Calculated properties

Q: What does r2SCAN+U+rVV10 give for CeVI6 (space group P-31m)?
A: The nearest neighbours (V–I) is 2.86 Å and the nearest neighbours (Ce–I) is 3.02 Å.

Q: What does r2SCAN give for SrPdSn2Si (space group I4mm)?
A: The reflectance (450 nm) is 59 %, the reflectance (550 nm) is 54 %, the reflectance (633 nm) is 51 % and the reflectance (650 nm) is 50 %.

Q: What does r2SCAN give for V3Co3Ga2 (space group R3m)?
A: The nearest neighbours (Co–Ga) is 2.43 Å, the nearest neighbours (V–Co) is 2.44 Å and the nearest neighbours (V–V) is 2.53 Å.

Task: estimate the HSE06 result for Sr2CuInO3S (space group P4/nmm).
Answer: calculated least direct gap 2.01 eV and calculated band gap with spin-orbit coupling 1.99 eV
In experiments on it, the band gap is 2.29 eV (powder, diffuse reflectance).

Task: estimate the r2SCAN result for Mg4PdAg2 (space group R-3m).
Answer: states at the Fermi level 0.36 per eV per atom

Q: What does r2SCAN+rVV10 give for C30H34Co2N4O8 (space group P-1)?
A: The electron density of states mass is 13 m_e, the effective density of conduction states at 300 K is 1.1e+21 per cm³, the distance to the next conduction band of its spin is 0.04 eV, the distance to the conduction bottom of the other spin is 0.90 eV, the hole density of states mass is 12 m_e and the effective density of valence states at 300 K is 1e+21 per cm³.

Task: estimate the r2SCAN result for Sc4CoRh (space group C2/c) (remark: elastically unstable).
Answer: density 4.82 g/cm³

Task: estimate the r2SCAN result for U3Cu2Sb3 (space group P63/mmc).
Answer: energy of formation -0.51 eV/atom

Task: estimate the r2SCAN+rVV10 shifted to the HSE06 gap result for SmAg(C2O4)(SO4)·2H2O (space group P21/c).
Answer: refractive index at 589 nm (along b) 1.70, refractive index at 589 nm (at 19° from a) 1.72 and refractive index at 589 nm (at 26° from c) 1.75

Q: What does r2SCAN give for SnV3S6 (space group P6322)?
A: The energy of formation is -0.98 eV/atom.

Q: What does r2SCAN+rVV10 give for C35H30BrFN4O4 (space group P1)?
A: The electron density of states mass is 7.5 m_e, the effective density of conduction states at 300 K is 5.2e+20 per cm³, the distance to the next conduction band is 1.07 eV, the hole mass is 22 m_e, the hole density of states mass is 9.8 m_e and the effective density of valence states at 300 K is 7.7e+20 per cm³.

Q: What does r2SCAN give for Pd7ZnBi2As2 (space group C2/m)?
A: The energy of formation is -0.30 eV/atom.